DFT results

Compound & Space group & System & Theory & Remark & Result & measured \\
\hline
niobium arsenide (NbAs) & I4$_{1}$md & uniaxially strained by +2.4% along [001] & TPSS & - & average volume per atom 17.9 Å³/atom & unstrained NbAs (I41md): volume 17.39 Å³/atom (diffraction) \\
BaCuTeF & P4/nmm & - & r2SCAN+D3(BJ) & - & average volume per atom 22.6 Å³/atom & - \\
magnesium platinum silicide (Mg$_{2}$PtSi) & P6$_{3}$/mmc & - & DFT-PBEsol & - & density 6.741 g/cm3; avg. NN distance r$_{NN}$ 2.640 angstrom; lattice parameter a 4.272 angstrom; unit cell dimension c 8.473 angstrom; average Si-site bond length (3 nearest neighbors) 2.466 angstrom & a = 4.254, c = 8.542 Å (ordered Na3As type) \\
cobalt nickel oxide (CoNiO$_{2}$) & P2/m & (100) plane strained biaxially by +2.4%, remaining dimensions unchanged & AM05 & - & theoretical energy gap 0.00 eV & - \\
Ag$_{2}$SeP & R-3m & at 7.5 gigapascals & PET-OMAD-S (machine-learned potential) & doubtful: it relaxed to a cell whose proportions differ from the given one's by over 8% & average volume per atom 17.1 Å³/atom & - \\
FeCo$_{7}$ intermetallic & Fmmm & - & DFT-PBE & - & electronic density of states near the Fermi level (within about 0.2 eV) 1.055 states/eV per atom; degree of spin polarisation around E$_{F}$ -72.19 %; maximum local spin moment 2.665 μB & - \\
ordered SrHf$_{0.5}$Ti$_{0.5}$O$_{3}$ & P4/mmm & (001) in-plane biaxial strain of -1% & DFT-PBEsol & - & average volume per atom 12.6 Å³/atom & - \\
rutile-type beryllium fluoride & - & - & GW (G0W0@PBE) & - & theoretical lowest direct bandgap 13.24 eV & - \\
L10 AuCu & P4/mmm & (001) in-plane biaxial strain of -0.5% & PBE+SOC & - & electronic density of states near the Fermi level (within about 0.2 eV) 0.282 states/eV per atom & - \\
Au2In3Sb & R3m & -1% biaxial strain in the (0001) plane & DFT-PBE & - & average volume per atom 25.3 Å³/atom & - \\
W4S7Se & Pm & +0.5% uniaxial strain along [010] & PBE0@PBE & - & theoretical lowest direct bandgap 2.585 eV & - \\
MgCd2Zn3O6 & P3m1 & - & HSE06@PBE & - & theoretical energy gap 1.44 eV & - \\
tantalum tungsten oxide (TaWO$_{4}$) & P-6m2 & (0001) in-plane biaxial strain of -0.75% & rVV10 & doubtful & strain energy 2.618 meV per atom & - \\
HfSi3C4 & P-4m2 & - & GFN1-xTB (tight binding) & doubtful: the cell is unstable against strain in DFT & bulk modulus B 167 GPa & - \\
scandium oxide (Sc$_{2}$O$_{3}$) & R-3 & at 4 gigapascals & rigid-ion Morse (force field) & - & average volume per atom 12.1 Å³/atom & Sc2O3 (Ia-3) at ambient pressure: volume 11.96 Å³/atom (diffraction) \\
barium hafnium lead oxide (Ba$_{2}$HfPbO$_{6}$) & P4/mmm & - & DFT-PBEsol & - & theoretical lowest direct bandgap 0.778 eV & - \\
rock-salt cesium bromide & - & - & SCAN & - & average volume per atom 48.3 Å³/atom & - \\
manganese gold zinc nitride (Mn$_{6}$AuZnN$_{2}$) & P4/mmm & - & DFT (LDA) & - & density 9.799 g/cm3; avg. NN distance r$_{NN}$ 2.018 angstrom; lattice parameter a 3.727 angstrom; unit cell dimension c 7.562 angstrom; average Au-site bond length (12 nearest neighbors) 2.711 angstrom & - \\
Cd5Al3 & Amm2 & - & optB86b-vdW & - & theoretical energy gap 0.00 eV & - \\
NiPd intermetallic & R-3m & in the NiFe lattice & DFT-PBE & - & theoretical energy gap 0.00 eV & - \\
RuCo$_{2}$Ag intermetallic & P3m1 & - & revPBE & - & electronic density of states near the Fermi level (within about 0.2 eV) 0.962 states/eV per atom; ⟨v$_{F}$⟩ 3.071 10⁵ m/s; degree of spin polarisation around E$_{F}$ -9.23 %; maximum local spin moment 1.784 μB & - \\
GeSb$_{2}$Se$_{2}$Te$_{2}$ & Imm2 & - & DFT-PBEsol & - & lattice parameter a 5.813 angstrom; unit-cell edge length b 5.884 angstrom; unit cell dimension c 11.68 angstrom; density 6.062 g/cm3; avg. NN distance r$_{NN}$ 2.720 angstrom; minimum distance from Sb to its nearest neighbors 2.595 angstrom & - \\
TiC & P63mc & - & DFT (LDA) & - & average volume per atom 11.2 Å³/atom & TiC (Fm-3m): volume 10.13 Å³/atom (diffraction) \\
In$_{5}$Bi$_{3}$ intermetallic & I4/mcm & -3% [110] uniaxial strain, lateral dimensions fixed & DFT (LDA) & doubtful & strain energy 6.810 meV per atom & - \\